First-principles data

wurtzite-derived Zn2SbN3 [Cmc2_1] / hybrid DFT (HSE06) / theoretical band gap 1.6 eV [observed: Zn2SbN3 (alloy, P63mc): band gap = 1.55 eV (film, 4.25 K, near-band-edge photoluminescence)]
CaPd2Au4 [I4/mmm], (101) surface, 4.2 Å film / DFT (r2SCAN) / work function 5.0 eV
GaO [Immm] / DFT (r2SCAN) / formation energy -1.7 eV per atom
ZnAl3 [C2/m] / DFT (r2SCAN) (remark: without LO-TO splitting) / highest zone-center phonon frequency 311 cm⁻¹
scheelite LuVO4 / DFT (r2SCAN) / volume 11 Å³ per atom [observed: LuVO4 (I41/amd): volume = 12.80 Å³/atom (298 K, diffraction)]
BaY2S3 [P-3m1], bromine atom occupying a sulfur lattice site (next to 3 Ba and 3 Y), 16.7% Br / AM05 / density of states within about 0.4 eV of the Fermi level 0.455 states/eV per atom
Mg2Y3Au2AgIn(110) surface [Amm2], 7.7 Å film / hybrid DFT (HSE06) / theoretical band gap 0.0 eV
Ca2Rh3AlSi4 [P-4m2], neutral Rh-on-Ca antisite, 30-atom cell, from the pure elements / hybrid DFT (HSE06) (remark: doubtful: it includes the strain energy of another functional's geometry) / formation energy 1.3 eV